HSE06@PBE run on Sb2Te3 [Pnma] finished: calculated Eg (direct) = 0.779 eV
SevenNet-l3i5 (machine-learned potential) run on orthorhombic ordered W0.5Mo0.5O3 [No. 63], -1.5% equibiaxial strain in (001) finished: strain energy per atom = 7.419 meV/atom, avg. in-plane stress (+ = tension) = -5.675 GPa
HSE06@PBE run on 2H-ZnS, -2.4% equibiaxial strain in (0001) finished: calculated Eg (direct) = 3.235 eV [lab value: unstrained ZnS (2H, P63mc): band gap 3.91 eV (2 K, gap at Gamma)]
PBE run on baddeleyite-type HfO2, +2% equibiaxial strain in (001) (remark: doubtful) finished: harmonic average of the effective mass of holes over crystal directions = 2.286 mₑ, strain energy per atom = 11.05 meV/atom
LDA run on Pb2ZrGeN4 [Cm], -2% biaxial strain in the (100) plane finished: volume per atom = 15.3 Å³/atom
PET-OMat-S (machine-learned potential) run on orthorhombic MnFe2Co3 [No. 65] finished: volume per atom = 11.7 Å³/atom
revPBE run on Cu2ZnZrS4 [I-4] (remark: without LO-TO splitting) finished: ω_max(Γ) = 350 cm⁻¹
PW91 run on ZrHfS4 [P-4m2] finished: volume per atom = 20.7 Å³/atom
PET-MAD-S 1.6 (machine-learned potential) run on orthorhombic NbMo [No. 74] finished: ΔEf = -0.08 eV/atom
rSCAN run on tetragonal TiCo [No. 129] finished: density of states at the Fermi energy = 0.703 states/eV per atom, mean Fermi speed = 2.779 10⁵ m/s, spin polarisation near the Fermi level = -34.46 %, maximum spin magnetic moment on a single atom = 1.460 Bohr magnetons
PBE run on MgGa2P2 [R-3m], on the lattice of MgGa2As2 (remark: without LO-TO splitting) finished: ω_max(Γ) = 271 cm⁻¹
HSE06@PBE run on rhombohedral MgPbSSe [No. 160], (11-20)-plane biaxial strain: -2.4%, cell clamped out of plane finished: calculated Eg = 1.11 eV
PBEsol run on InAl2N3 [Cmc21], on the lattice of YAl2N3 finished: mean nearest-neighbor separation = 1.964 Å, mean distance between the indium site and the 4 closest atoms = 2.197 Å
PET-OMat-S (machine-learned potential) run on orthorhombic ZrTi2N3 [No. 63] finished: volume per atom = 10.6 Å³/atom
PBEsol run on TiSnSe4, 2D sheet, in-plane strain: -1.5%, biaxial finished: mean nearest-neighbor separation = 2.571 Å, thickness d from the bottommost to the topmost atom = 3.194 Å, minimum distance from Se to its nearest neighbors = 2.548 Å, maximum first-shell bond length around selenium = 2.717 Å
GFN1-xTB (tight binding) run on Ge2Si [P3m1] finished: volume per atom = 23.5 Å³/atom
PBE run on cubic FeO [No. 225], +3.38% shear deformation between [110] and [001] finished: density of states N(E) averaged over approximately EF ± 0.2 eV = 0.663 states/eV per atom, mean Fermi speed = 3.018 10⁵ m/s, spin polarisation near the Fermi level = -99.53 %, maximum spin magnetic moment on a single atom = 3.462 Bohr magnetons, strain energy per atom = 1.114 meV/atom, shear component of the stress tensor = 1.100 GPa [lab value: FeO (Fm-3m): ordered moment 4.03 μB (for Fe, for the composition Fe₀.₉₉O, at 8 K, by neutron diffraction, on a powder)]
LDA run on tetragonal KNbO3, +2.25% equibiaxial strain in (001) (remark: without LO-TO splitting) finished: ω_max(Γ) = 527 cm⁻¹ [lab value: unstrained KNbO3 (orthorhombic perovskite, Amm2): highest zone-centre phonon 600 cm⁻¹ (ceramic, 300 K, Raman)]
PBE+D3(BJ) run on Zr2S3Se [P3m1] finished: electron band mass = 0.64 mₑ
r2SCAN run on monoclinic AlBiFe2O6 [No. 12] (remark: not the ground state; doubtful: it includes the strain energy of another functional's geometry) finished: ΔEf = -1.43 eV/atom
PBEsol run on monoclinic Li2H2SeO5 [No. 4], ε = -2.4% along [001], all other strain components zero finished: electron band mass = 0.75 mₑ
MACE-MPA-0 (machine-learned potential) run on tetragonal KLaZr2O6 [No. 121] (remark: without LO-TO splitting) finished: ω_max(Γ) = 725 cm⁻¹
PBEsol run on B6Sb [R-3m] finished: electron band mass = 0.22 mₑ
AM05 run on monoclinic SiO2 [No. 15], +0.8% equibiaxial strain in (010) (remark: doubtful) finished: harmonic average of the effective mass of holes over crystal directions = 2.012 mₑ
r2SCAN run on cubic K2CuGaH6 [No. 225], P = 3 GPa finished: calculated Eg = 0.00 eV
rVV10 run on Zr3S4Se2 [P-3m1] finished: wavenumber of the lowest-lying optical phonon at the Brillouin zone centre (negative if imaginary) = 23.91 cm⁻¹
PBE+D3(BJ) run on rhombohedral AuGaSTe [No. 160], P = 0.5 GPa finished: length of lattice vector a = 4.183 Å, lattice parameter c = 19.98 Å, density = 7.016 g/cm^3, mean nearest-neighbor separation = 2.402 Å, minimum distance from Ga to its nearest neighbors = 2.242 Å, maximum first-shell bond length around gallium = 2.242 Å
rev-vdW-DF2 run on rhombohedral GeTiO3 [No. 148], -2% equibiaxial strain in (0001) finished: harmonic average of the effective mass of holes over crystal directions = 0.587 mₑ, strain energy per atom = 9.324 meV/atom, avg. in-plane stress (+ = tension) = -5.145 GPa
PBE+D3(BJ) run on trigonal TiSnS4 [No. 156], P = 1 GPa finished: calculated Eg (direct) = 0.510 eV
PET-OMat-S (machine-learned potential) run on monoclinic PtNi2IrGe2Si2 [No. 6] finished: ΔEf = -0.42 eV/atom
PET-OMAD-S (machine-learned potential) run on rhombohedral Sb [No. 166], [11-20] axis strained uniaxially by -2% finished: wavenumber of the lowest-lying optical phonon at the Brillouin zone centre (negative if imaginary) = 92.00 cm⁻¹
r2SCAN run on Cs4CdPb3Br12 [Im-3m] finished: volume per atom = 39.8 Å³/atom